Computed values

Ge2TeSe (P21/m) was studied in r²SCAN+rVV10, where its volume equals 26 Å³ per atom.

LaRhC2 (Amm2) was studied in r2SCAN, where its D_calc equals 7.33 g/cc, its decomposition energy (negative if stable) equals 22 meV per atom, its atomization energy per atom equals 6.58 eV atom⁻¹ and its electronic density of states at the Fermi level N(EF) equals 0.15 per eV per atom.

ZnSe6 (C2) was studied in r²SCAN+rVV10, where its volume equals 24 Å³ per atom.

Within PBEsol, the Sc-Mo-Ru compound Sc5Mo4Ru6 (I4/mmm) is found to have a D_calc of 8.62 g/cc and an electronic density of states at the Fermi level N(EF) of 0.73 per eV per atom.

the sodium zirconium telluride NaZrTe2 (R-3m) was studied in r2SCAN, where its D_calc equals 5.44 g/cc, its decomposition energy (negative if stable) equals 14 meV per atom, its atomization energy per atom equals 3.93 eV atom⁻¹ and its electronic density of states at the Fermi level N(EF) equals 0.53 per eV per atom.

the Ca-Y-Os compound CaYOs4 (F-43m) was studied in r2SCAN, where its maximum local moment m_max equals 0.39 μ_B, its saturation magnetisation μ_0M_s equals 0.17 T, its magnitude of the spin polarization at the Fermi level equals 17 % and its energy gain of the FM state over the most stable alternative spin configuration equals 6 meV per magnetic atom.

Within r²SCAN+rVV10, ThNF (thorium nitride fluoride) (P-3m1) is found to have a net spin moment of 0.0 Bohr magnetons per atom.

GeH (germanium monohydride) (P6_3/mmc) was studied in r2SCAN (remark: or more), where its largest principal effective mass of holes equals 50 m0.

Within r²SCAN+rVV10, the rubidium scandium tin oxide RbScSn2O6 (C2/m) is found to have a rigidity modulus of 39.8 GPa and a Young's modulus of elasticity of 103 GPa.

Cd3SnSe5 (C222) was studied in r²SCAN+rVV10, where its largest principal effective mass of holes equals 1.09 m0, its energy separation to the next band at the valence band maximum equals 0.02 eV, its smallest vertical gap to the next band up among states near the conduction band edge equals 0.90 eV, its minimum VB1–VB2 splitting over states near the VBM equals 0.00 eV, its energy separation between the CBM and the opposite-spin conduction band edge equals 0.00 eV and its depth of the highest opposite-spin valence state below the valence band maximum equals 0.00 eV.

Within r²SCAN+rVV10, ordered InI0.5Br0.5 (Pmmn) is found to have a net spin moment of 0.0 Bohr magnetons per atom.

Within rev-vdW-DF2, Bi2InPSe3 (P3m1) is found to have a D_calc of 6.66 g/cc and a decomposition energy (negative if stable) of 35 meV per atom.

Mg9Se8Br2 (R-3m) was studied in r²SCAN+rVV10, where its net spin moment equals 0.0 Bohr magnetons per atom.

Within r²SCAN+rVV10, cubic barium metastannate is found to have a largest principal effective mass of holes of 1.92 m0, an energy separation to the next band at the valence band maximum of 0.00 eV, a smallest vertical gap to the next band up among states near the conduction band edge of 3.77 eV, a minimum VB1–VB2 splitting over states near the VBM of 0.00 eV, a heavier-carrier mean m* of 1.92 m0 and a ratio of the larger to the smaller of the average electron and hole effective masses of 9.34.

Within r2SCAN, the silver gallium tin selenide AgGaSnSe4 (I-4) is found to have a volume of 28 Å³ per atom.

La2TeI2 (P-3m1) was studied in HSE06, where its calculated band gap equals 0.0 eV.

Within r2SCAN, HfMo2O8 (hafnium molybdate) (P-3m1) is found to have a volume of 17 Å³ per atom.

the manganese bismuth antimonide Mn2BiSb (Pmmn) was studied in r2SCAN, where its volume equals 23 Å³ per atom.

Ra2ZnTeO6 (Fm-3m) was studied in r2SCAN, where its static k value equals 22.

Within r²SCAN, for the best-conducting or the mean polarisation, Li4Cu2AlSn (P-4m2) is found to have an energy of the lowest-lying plasmon mode for the most conducting or the mean polarization of 2.61 eV.

Experimentally, NaAsSe2 (Pc) has a band gap of 1.75 eV (powder, optical absorption edge). NaAsSe2 (Cc) was studied in HSE06, where its calculated direct band gap equals 1.95 eV.

Within r²SCAN+rVV10, Ca3Ga4Se4S5 (P-3m1) is found to have a net spin moment of 0.0 Bohr magnetons per atom.

Within r²SCAN+rVV10, Cs2Pt2Bi2I (I4/mmm) is found to have an ωp,mid/ωp,min of 7.8.

Measurements on SnWO4 (Pnna) find a volume of 13.65 Å³/atom (diffraction). Within r²SCAN+rVV10, SnWO4 (tin(II) tungstate) (I4_1/a) is found to have a volume of 14 Å³ per atom.